Simulation summary

compound; symmetry; system; theory; remark; result; experiment
alpha-PbO2-type GeO2; Pbcn; -2% biaxial strain in the (010) plane; SevenNet-0 (machine-learned potential); -; "total energy per atom referenced to zero strain 9.635 meV per atom; average of the two in-plane principal stresses (tension taken as positive) -8.255 GPa"; -
Ba₂PtCuSb₂; P-6m2, no. 187; -; MACE-MPA-0 (machine-learned potential); -; lowest zone-center optical phonon frequency (negative if imaginary) 46.83 cm⁻¹; -
germanium (Ge); P4₃2₁2, no. 96; -1.5% biaxial strain in the (100) plane; r²SCAN; -; "median optical excitation energy 2.613 eV; total energy per atom referenced to zero strain 5.236 meV per atom; average of the two in-plane principal stresses (tension taken as positive) -2.447 GPa"; -
La₂Er₂In₂O; I4/mmm, no. 139; -; SevenNet-l3i5 (machine-learned potential); without LO-TO splitting; top zone-centre optical mode 221 cm⁻¹; -
CdBi₂S₄; R-3m, no. 166; -; PET-MAD-S 1.6+D3(BJ) (machine-learned potential); -; "Voigt–Reuss–Hill shear modulus 23.22 GPa; E_VRH 58.99 GPa; C11 93.71 GPa; C12 32.54 GPa; C13 24.68 GPa; C33 52.33 GPa"; -
In₄SbSe₃; I4/mmm, no. 139; +0.5% biaxial strain in the (001) plane; GGA-PBEsol; -; average volume per atom 25.3 Å^3/atom; -
C₆H₈I₄Hg₂N₂; P-1, no. 2; -; PET-MAD-S 1.6+D3(BJ) (machine-learned potential); -; lowest zone-center optical phonon frequency (negative if imaginary) 19.91 cm⁻¹; -
MnSb₄; Fmmm, no. 69; -; GGA-PBEsol; -; average volume per atom 26.0 Å^3/atom; -
beta-PbO; Pbcm; -1% uniaxial strain along [010]; r2SCAN+rVV10; -; average volume per atom 19.1 Å^3/atom; unstrained PbO (Pbcm): volume = 19.08 Å³/atom (diffraction)
Au₂Mn; I4/mmm, no. 139; -; MACE-MPA-0 (machine-learned potential); -; average volume per atom 17.3 Å^3/atom; -
MgCdScN; P2/m; -; r2SCAN+rVV10; -; density of electronic states g(E) within roughly 0.4 eV on either side of the Fermi level 0.618 states/eV per atom; -
C14H24Ge2; C2/m; -; LDA; -; theoretical direct band gap 4.531 eV; -
GaNbO4; Pnc2; -; GGA-PBEsol; without LO-TO splitting; top zone-centre optical mode 836 cm⁻¹; -
Ti₆N₆TeS₂; P-31m, no. 162; on the lattice of Zr6N6TeS2; GGA-PBEsol; -; theoretical E_gap 0.00 eV; -
C14H14N4O6; P-1; at 1.5 GPa; rVV10; -; lowest zone-center optical phonon frequency (negative if imaginary) 46.80 cm⁻¹; -
TiVNi₈; Pmmm, no. 47; -; r²SCAN; -; formation energy per atom -0.12 eV atom⁻¹; -
Mn2AlB2 MAB phase; Cmmm; -2.4% biaxial strain in the (100) plane; r²SCAN; -; "density of electronic states g(E) within roughly 0.2 eV on either side of the Fermi level 0.324 states/eV per atom; spin polarization ratio near the Fermi energy 27.30 %; max. atomic spin moment ms 0.428 Bohr magnetons"; unstrained Mn2AlB2 (Cmmm): ordered moment = 0.71 μB (for Mn, 1.6 K, neutron powder diffraction)
VHf₂SSe₅; Cm, no. 8; -; rev-vdW-DF2; -; "crystal density 6.802 g/cc; mean nearest-neighbour distance 2.553 Å; a-axis lattice constant 13.69 Å; unit-cell parameter b 3.598 Å; lattice parameter c 8.652 Å; angle β between the conventional lattice vectors a and c 106.9 degrees"; -
Mn₃Ag₄In; I4/mmm, no. 139; on the lattice of Mn3Pd4In; GGA-PBEsol; -; net spin moment 1.41 μ_B/atom; -
Fe₂CoPt₈; C2/m, no. 12; -; BEEF-vdW; -; net spin moment 0.94 μ_B/atom; -
MgPtNiIn; F-43m; -; PET-OMat-S (machine-learned potential); -; average volume per atom 16.0 Å^3/atom; -
yttrium nickel borocarbide (YNi₂B₂C); I4/mmm, no. 139; +4.5% shear strain between [001] and [100]; r²SCAN; -; "density of electronic states g(E) within roughly 0.2 eV on either side of the Fermi level 0.481 states/eV per atom; total energy per atom referenced to zero strain 4.508 meV per atom; shear stress 3.018 GPa"; -
Cu2CdGeS2Te2; Fmm2; -; HSE; -; theoretical E_gap 0.80 eV; -
ordered PbS₀.₂₅Te₀.₇₅; P4/mmm, no. 123; -1% uniaxial strain along [001]; HSE; -; theoretical E_gap 0.59 eV; -